In the lab, unstrained Si (Fd-3m) shows a volume of 20.02 Å³/atom (300 K, diffraction).
Q: What does SCAN give for lonsdaleite silicon ((11-20) biaxial strain, ε = +2%)?
A: The volume is 20.7 Å³ per atom.